With r²SCAN, we obtain for NiPdInSb in P3m1 a V/N of 19 A^3/atom.
With r²SCAN+rVV10, we obtain for Cs3BeIBr4 in I4/mcm a V/N of 38 A^3/atom.
Calculations on LaAu3 in Fm-3m with r²SCAN yield a V/N of 22 A^3/atom.
Calculations on TiSiAs in P4/nmm with rev-vdW-DF2 yield a V/N of 16 A^3/atom.
Calculations on BaNd2PtO5 in P4/mbm with r²SCAN yield a V/N of 15 A^3/atom. In experiments on BaNd2PtO5 (P-4b2), the volume is 15.00 Å³/atom (diffraction).
With r²SCAN+rVV10, we obtain for Ca3BiCl3 in Pm-3m a V/N of 30 A^3/atom.
With r²SCAN+D4, we obtain for cadmium sulfate in Cmcm a V/N of 13 A^3/atom. Measurements on CdSO4 (Pmn21) find a volume of 12.12 Å³/atom (diffraction).
With HSE06, we obtain for LiCdO in P-3m1 a V/N of 13 A^3/atom.
With r²SCAN+rVV10, we obtain for Sr3Sn2GeTe6 in Pm a V/N of 35 A^3/atom.
With r²SCAN, we obtain for Tc3Al in P63/mmc a V/N of 14 A^3/atom.
With r²SCAN+rVV10, we obtain for RuO4 in I-43m (no spin) a V/N of 16 A^3/atom.
With r²SCAN, we obtain for RbK(IO3)2 in R3 a V/N of 20 A^3/atom.